AlIr2O6 (P321, #150)
functional: r2SCAN
remark: metallic, and in good metals electrons carry most of the heat
bulk/shear modulus ratio: 2.03
longitudinal wave velocity: 6.77 km/s
shear-wave speed c_s: 3.69 km/s
v_m: 4.11 km/s
T_D: 571 K
κ_L,min: 1.7 W m⁻¹ K⁻¹

Ca4Pd3Au (P4/mmm, #123)
functional: r2SCAN
remark: metallic, and in good metals electrons carry most of the heat
bulk/shear modulus ratio: 2.28
longitudinal wave velocity: 3.86 km/s
shear-wave speed c_s: 2.03 km/s
v_m: 2.27 km/s
T_D: 241 K
κ_L,min: 0.56 W m⁻¹ K⁻¹

MgGa5Al (P4/mmm, #123)
functional: r2SCAN
remark: metallic, and in good metals electrons carry most of the heat
bulk/shear modulus ratio: 3.37
longitudinal wave velocity: 4.06 km/s
shear-wave speed c_s: 1.87 km/s
v_m: 2.11 km/s
T_D: 238 K
κ_L,min: 0.62 W m⁻¹ K⁻¹

Fe2(NH3)10OCl4·8NH3 (P-1, #2)
functional: r2SCAN+U+rVV10
bulk/shear modulus ratio: 2.58
longitudinal wave velocity: 4.09 km/s
shear-wave speed c_s: 2.07 km/s
v_m: 2.32 km/s
T_D: 333 K
κ_L,min: 1.1 W m⁻¹ K⁻¹

Ni2RhBi4 (C2/m, #12)
functional: r2SCAN
remark: metallic, and in good metals electrons carry most of the heat
bulk/shear modulus ratio: 2.16
longitudinal wave velocity: 3.43 km/s
shear-wave speed c_s: 1.83 km/s
v_m: 2.05 km/s
T_D: 217 K
κ_L,min: 0.50 W m⁻¹ K⁻¹

Ni2VAl (Fm-3m)
functional: r2SCAN
remark: metallic, and in good metals electrons carry most of the heat
bulk/shear modulus ratio: 3.12
longitudinal wave velocity: 6.48 km/s
shear-wave speed c_s: 3.07 km/s
v_m: 3.46 km/s
T_D: 451 K
κ_L,min: 1.4 W m⁻¹ K⁻¹
observed: Debye temperature = 358 K (calorimetric, low-temperature specific heat)

La4YSc3Se8 (R-3m, #166)
functional: r2SCAN
remark: metallic, and in good metals electrons carry most of the heat
bulk/shear modulus ratio: 2.15
longitudinal wave velocity: 4.62 km/s
shear-wave speed c_s: 2.47 km/s
v_m: 2.76 km/s
T_D: 282 K
κ_L,min: 0.63 W m⁻¹ K⁻¹

YCuOS (P4/nmm, #129)
functional: r2SCAN
bulk/shear modulus ratio: 2.34
longitudinal wave velocity: 5.33 km/s
shear-wave speed c_s: 2.78 km/s
v_m: 3.11 km/s
T_D: 375 K
κ_L,min: 0.99 W m⁻¹ K⁻¹

Cr2FeB2 (P4/mbm, #127)
functional: r2SCAN
remark: metallic, and in good metals electrons carry most of the heat
bulk/shear modulus ratio: 1.34
longitudinal wave velocity: 9.06 km/s
shear-wave speed c_s: 5.55 km/s
v_m: 6.12 km/s
T_D: 883 K
κ_L,min: 2.6 W m⁻¹ K⁻¹

Ti5Ta4Nb (C2/m)
functional: r2SCAN
remark: metallic, and in good metals electrons carry most of the heat
bulk/shear modulus ratio: 3.87
longitudinal wave velocity: 4.37 km/s
shear-wave speed c_s: 1.92 km/s
v_m: 2.17 km/s
T_D: 247 K
κ_L,min: 0.67 W m⁻¹ K⁻¹

MnInGaF6 (P312, #149)
functional: r2SCAN+U
bulk/shear modulus ratio: 3.38
longitudinal wave velocity: 3.67 km/s
shear-wave speed c_s: 1.69 km/s
v_m: 1.90 km/s
T_D: 222 K
κ_L,min: 0.60 W m⁻¹ K⁻¹

Ni6GeSb (P4/mmm, #123)
functional: r2SCAN
remark: metallic, and in good metals electrons carry most of the heat
bulk/shear modulus ratio: 2.32
longitudinal wave velocity: 5.72 km/s
shear-wave speed c_s: 2.99 km/s
v_m: 3.35 km/s
T_D: 438 K
κ_L,min: 1.3 W m⁻¹ K⁻¹

Sr4Au3Zn (Pmm2)
functional: r2SCAN
remark: metallic, and in good metals electrons carry most of the heat
bulk/shear modulus ratio: 2.28
longitudinal wave velocity: 2.92 km/s
shear-wave speed c_s: 1.53 km/s
v_m: 1.72 km/s
T_D: 165 K
κ_L,min: 0.35 W m⁻¹ K⁻¹

VCl3 (vanadium(III) chloride) (P-1, #2)
functional: r2SCAN+U+rVV10
bulk/shear modulus ratio: 1.66
longitudinal wave velocity: 3.65 km/s
shear-wave speed c_s: 2.11 km/s
v_m: 2.34 km/s
T_D: 245 K
κ_L,min: 0.54 W m⁻¹ K⁻¹

Bi5Cu2O12 (C2/m, #12)
functional: r2SCAN
remark: metallic, and in good metals electrons carry most of the heat
bulk/shear modulus ratio: 2.85
longitudinal wave velocity: 4.71 km/s
shear-wave speed c_s: 2.30 km/s
v_m: 2.59 km/s
T_D: 324 K
κ_L,min: 0.92 W m⁻¹ K⁻¹

AgGaSn3 (C2/m)
functional: r2SCAN
remark: metallic, and in good metals electrons carry most of the heat
bulk/shear modulus ratio: 5.94
longitudinal wave velocity: 2.94 km/s
shear-wave speed c_s: 1.09 km/s
v_m: 1.24 km/s
T_D: 125 K
κ_L,min: 0.33 W m⁻¹ K⁻¹

La3N2 (P-3m1, #164)
functional: r2SCAN+rVV10
remark: metallic, and in good metals electrons carry most of the heat
bulk/shear modulus ratio: 3.53
longitudinal wave velocity: 3.65 km/s
shear-wave speed c_s: 1.66 km/s
v_m: 1.87 km/s
T_D: 196 K
κ_L,min: 0.48 W m⁻¹ K⁻¹

Mg8AgIn2 (P4/mmm, #123)
functional: r2SCAN
remark: metallic, and in good metals electrons carry most of the heat
bulk/shear modulus ratio: 1.95
longitudinal wave velocity: 4.60 km/s
shear-wave speed c_s: 2.54 km/s
v_m: 2.83 km/s
T_D: 299 K
κ_L,min: 0.68 W m⁻¹ K⁻¹

Sc2AgSn4 (I4/mmm, #139)
functional: r2SCAN
remark: metallic, and in good metals electrons carry most of the heat
bulk/shear modulus ratio: 2.35
longitudinal wave velocity: 4.03 km/s
shear-wave speed c_s: 2.10 km/s
v_m: 2.35 km/s
T_D: 243 K
κ_L,min: 0.55 W m⁻¹ K⁻¹

Mg2IrZn (Cmcm, #63)
functional: r2SCAN
remark: metallic, and in good metals electrons carry most of the heat
bulk/shear modulus ratio: 1.93
longitudinal wave velocity: 4.53 km/s
shear-wave speed c_s: 2.51 km/s
v_m: 2.80 km/s
T_D: 327 K
κ_L,min: 0.82 W m⁻¹ K⁻¹

Tutton salt Cs2Mg(SO4)2·6H2O
functional: r2SCAN
bulk/shear modulus ratio: 2.83
longitudinal wave velocity: 3.79 km/s
shear-wave speed c_s: 1.86 km/s
v_m: 2.09 km/s
T_D: 274 K
κ_L,min: 0.81 W m⁻¹ K⁻¹

ScCuAu4Al2 (R-3m)
functional: r2SCAN
remark: metallic, and in good metals electrons carry most of the heat
bulk/shear modulus ratio: 3.72
longitudinal wave velocity: 3.62 km/s
shear-wave speed c_s: 1.61 km/s
v_m: 1.82 km/s
T_D: 212 K
κ_L,min: 0.58 W m⁻¹ K⁻¹

CuMn3Cr8Se16 (R3m, #160)
functional: r2SCAN
remark: metallic, and in good metals electrons carry most of the heat
bulk/shear modulus ratio: 2.79
longitudinal wave velocity: 4.58 km/s
shear-wave speed c_s: 2.25 km/s
v_m: 2.53 km/s
T_D: 272 K
κ_L,min: 0.66 W m⁻¹ K⁻¹

2H-copper indium oxide (P63/mmc, #194)
functional: r2SCAN
bulk/shear modulus ratio: 3.53
longitudinal wave velocity: 5.50 km/s
shear-wave speed c_s: 2.50 km/s
v_m: 2.81 km/s
T_D: 350 K
κ_L,min: 1.0 W m⁻¹ K⁻¹

LaMg15 (P-6m2)
functional: r2SCAN
remark: metallic, and in good metals electrons carry most of the heat
bulk/shear modulus ratio: 3.00
longitudinal wave velocity: 4.94 km/s
shear-wave speed c_s: 2.37 km/s
v_m: 2.67 km/s
T_D: 275 K
κ_L,min: 0.65 W m⁻¹ K⁻¹

Co7Ni (Fm-3m, #225)
functional: r2SCAN
remark: metallic, and in good metals electrons carry most of the heat
bulk/shear modulus ratio: 2.30
longitudinal wave velocity: 6.05 km/s
shear-wave speed c_s: 3.18 km/s
v_m: 3.55 km/s
T_D: 479 K
κ_L,min: 1.4 W m⁻¹ K⁻¹

MgZn2-type SmRe2
functional: r2SCAN
remark: metallic, and in good metals electrons carry most of the heat
bulk/shear modulus ratio: 6.41
longitudinal wave velocity: 4.02 km/s
shear-wave speed c_s: 1.44 km/s
v_m: 1.64 km/s
T_D: 183 K
κ_L,min: 0.54 W m⁻¹ K⁻¹

CoNiPdPt (I-4m2, #119)
functional: r2SCAN
remark: metallic, and in good metals electrons carry most of the heat
bulk/shear modulus ratio: 2.46
longitudinal wave velocity: 4.91 km/s
shear-wave speed c_s: 2.52 km/s
v_m: 2.82 km/s
T_D: 355 K
κ_L,min: 0.99 W m⁻¹ K⁻¹

Ca2Pd3ZnAl4 (P-4m2)
functional: r2SCAN
remark: metallic, and in good metals electrons carry most of the heat
bulk/shear modulus ratio: 4.60
longitudinal wave velocity: 4.72 km/s
shear-wave speed c_s: 1.94 km/s
v_m: 2.19 km/s
T_D: 245 K
κ_L,min: 0.67 W m⁻¹ K⁻¹

BaPd2Al2 (I4/mmm, #139)
functional: r2SCAN
remark: metallic, and in good metals electrons carry most of the heat
bulk/shear modulus ratio: 2.47
longitudinal wave velocity: 3.57 km/s
shear-wave speed c_s: 1.83 km/s
v_m: 2.05 km/s
T_D: 218 K
κ_L,min: 0.51 W m⁻¹ K⁻¹

YPt7Si2 (I4/mmm, #139)
functional: r2SCAN
remark: metallic, and in good metals electrons carry most of the heat
bulk/shear modulus ratio: 2.94
longitudinal wave velocity: 4.42 km/s
shear-wave speed c_s: 2.14 km/s
v_m: 2.40 km/s
T_D: 283 K
κ_L,min: 0.76 W m⁻¹ K⁻¹

Sc4RuCu2Ga (R-3m)
functional: r2SCAN
remark: metallic, and in good metals electrons carry most of the heat
bulk/shear modulus ratio: 2.09
longitudinal wave velocity: 5.46 km/s
shear-wave speed c_s: 2.95 km/s
v_m: 3.29 km/s
T_D: 380 K
κ_L,min: 0.95 W m⁻¹ K⁻¹